First-principles data

Within GFN1-xTB (tight binding), wurtzite AlAs in P63mc (remark: without LO-TO splitting) is found to have a highest-frequency Γ mode without LO–TO splitting of 343 cm^-1. Experiment gives AlAs (zinc blende, F-43m) a highest zone-centre phonon of 363 cm⁻¹ (Raman).